DFT results

YZnAsO (space group #166) by DFT-r2SCAN -> theoretical band gap 1.12 eV; vs experimental value: YZnAsO (P4/nmm): band gap 1.9 eV (optical)
PbMg5Se6 (space group #12) by DFT-PBEsol -> static permittivity 25.3
LiSe (space group #71) by DFT-r2SCAN -> density of states within about 0.2 eV of the Fermi level 0.266 states/eV per atom, mean Fermi velocity 8.478 10⁵ m/s
TaAl (space group #65) by DFT-HSE06 (remark: doubtful: it includes the strain energy of another functional's geometry) -> energy of formation -0.30 eV/atom; vs experimental value: TaAl (phase not stated): formation enthalpy -19.2 kcal/mol (298 K)
CdHg2Mn2O5 (space group #160), lattice parameters set to CdHg2Zn2O5 values by DFT-PBEsol -> net moment 0.90 μB/atom
RbSnH (space group #40) by PET-OMAD-S (machine-learned potential) -> shear modulus (Hill average) 7.93 GPa, Young's modulus (Hill average) 19.85 GPa, Poisson's ratio (Hill average) 0.252, longitudinal speed of sound in a polycrystal 2.483 km/s, transverse speed of sound in a polycrystal 1.431 km/s, elastic Debye temperature 153.4 K
ordered ZnS0.75Se0.25 (space group #139) by PET-MAD-S 1.6 (machine-learned potential) -> energy of formation -0.66 eV/atom
TiV5Al2C4 (space group #156) by DFT-PBEsol -> lowest optical phonon at the zone centre (negative if imaginary) 83.50 cm⁻¹, resistivity from phonons at 300 K (in the basal plane) 15.56 μΩ cm, resistivity from phonons at 300 K (along c) 98.78 μΩ cm, electron-phonon coupling constant λ 0.224, electrons' mean free path at 300 K 8.739 nm
BeMg3SeTe3 (space group #156) by DFT-HSE06 -> energy of formation -0.93 eV/atom
YGaTe2 (space group #38) by MS-PBEl (remark: doubtful: this method may have relaxed the cell to another structure than the given one) -> theoretical band gap 0.30 eV
SrMgAsO4F (space group #15) by B1WC -> theoretical smallest direct gap 5.863 eV
K2SiH6 (space group #164) by r²SCAN+D3(BJ) (remark: without LO-TO splitting) -> top optical phonon 1843 cm-1; vs experimental value: K2SiH6 (Fm-3m): highest zone-centre phonon 1739 cm⁻¹ (powder, Raman)